Calculated properties

* RbAuI2 (I4/mcm): r2SCAN+rVV10 volume per atom 40.2 A^3/atom
* Mg4Ni2TiO8 (I4/mmm): HSE06 hybrid DFT volume per atom 9.9 A^3/atom
* ThCrAsO (P4/nmm): r2SCAN meta-GGA volume per atom 17.5 A^3/atom
* rock salt zirconium(III) nitride: DFT (PBE) volume per atom 12.1 A^3/atom; vs measured: volume 11.99 Å³/atom (diffraction)
* SrMgVN3 (P21): DFT (PBEsol) volume per atom 14.2 A^3/atom
* RbNaO (P4/nmm): r2SCAN+rVV10 volume per atom 17.4 A^3/atom
* Gd2NiAu (Amm2): r2SCAN meta-GGA volume per atom 22.6 A^3/atom
* Mn3Al2B3O12 (Ia-3d): r2SCAN+U volume per atom 8.2 A^3/atom
* Ni2BeBi (P4/nmm): r2SCAN+rVV10 volume per atom 14.9 A^3/atom
* GdAgZnP2 (P3m1): r2SCAN meta-GGA volume per atom 19.6 A^3/atom
* Rb2Hg2InPb (C2/m): r2SCAN meta-GGA volume per atom 33.1 A^3/atom
* Li2AlCrO4 (P2/c): r2SCAN+U volume per atom 8.4 A^3/atom